Computed values

Within r2SCAN meta-GGA, tetragonal palladous oxide (P42/mmc, tetragonal) is found to have a G of 36 GPa and a modulus of elasticity in tension of 102 GPa.
monoclinic aluminum orthoniobate was studied in r2SCAN, quasi-harmonic to first order, where its r2SCAN-calculated average linear thermal expansivity at T = 300 K equals 3.5 ppm/°C, its mean linear CTE (300–1000 K, r2SCAN) equals 4.9 ppm/°C, its r2SCAN-calculated mean Grüneisen constant at 300 K equals 0.79 and its thermal pressure coefficient αK_T at 300 K calculated with r²SCAN equals 1.95 MPa/K.
disodium metasilicate (Cmc21, orthorhombic) was studied in r2SCAN meta-GGA, where its formation enthalpy equals -2.6 eV atom⁻¹. As measured, it has a formation enthalpy of -1518.8 kJ/mol (298 K).
AgIn3Sb2Te2 (C2, monoclinic) was studied in HSE06 hybrid DFT, where its calculated Eg^dir equals 0.51 eV.
Cu4SnS4 (Pnma, orthorhombic) was studied in r2SCAN meta-GGA, where its total magnetic moment per atom equals 0.0 Bohr magnetons per atom.
Mn7(PO4)6 (P-1, triclinic) was studied in r2SCAN+U, where its density equals 3.69 g/cm^3 and its decomposition energy ΔEd (compound minus competing phases) equals 5 meV/atom.
Ca5P8 (C2/m) was studied in diffusion Monte Carlo on cohesion (with LDA's fixed nodes, against r2SCAN), where its cohesive energy correction ΔE_coh from diffusion quantum Monte Carlo equals -0.19 eV atom⁻¹.
Within G0W0 with spin-orbit coupling, anorpiment (arsenious sulfide) (P-1, triclinic) is found to have a calculated E_gap of 3.0 eV. As measured, As2S3 (monoclinic alpha (orpiment), P21/c) has a band gap of 2.7 eV (optical absorption).
Within r2SCAN meta-GGA, ordered W0.5Mo0.5 (Fd-3m, cubic) is found to have a volume per atom of 16 Å³ per atom.
Ag5Zn4Al (P4/mmm, tetragonal) was studied in r2SCAN meta-GGA, where its total magnetic moment per atom equals 0.0 Bohr magnetons per atom.
The (21-30) face of NbCu2 (P6/mmm, hexagonal) was studied in r2SCAN meta-GGA, where its work function equals 5.0 eV.
Within r2SCAN meta-GGA, the (11-21) face of Mn5Co6Ge (P-3m1, trigonal) is found to have a surface energy of 2.4 J m⁻².
chalcopyrite zinc silicon diphosphide (I-42d, tetragonal) was studied in r2SCAN+rVV10, where its calculated E_gap equals 1.5 eV. In experiments on it, the band gap is 2.08 eV (300 K, pseudodirect, reflectance spectra).
Within the RPA on the bulk modulus (on r2SCAN's orbitals), Mg2ZrO4 (P4322, tetragonal) is found to have a RPA bulk modulus of 146 GPa.
Within r2SCAN meta-GGA, the (001) face of CsKTe3 (Cmc21, orthorhombic) (alternative slab cut) is found to have a surface energy of 0.2 J m⁻².
Within r2SCAN meta-GGA, chalcopyrite-type zinc germanium diphosphide is found to have an energy released on O2 uptake of 6.27 eV per molecule and a first-step O2 uptake by mass of 48.0 %.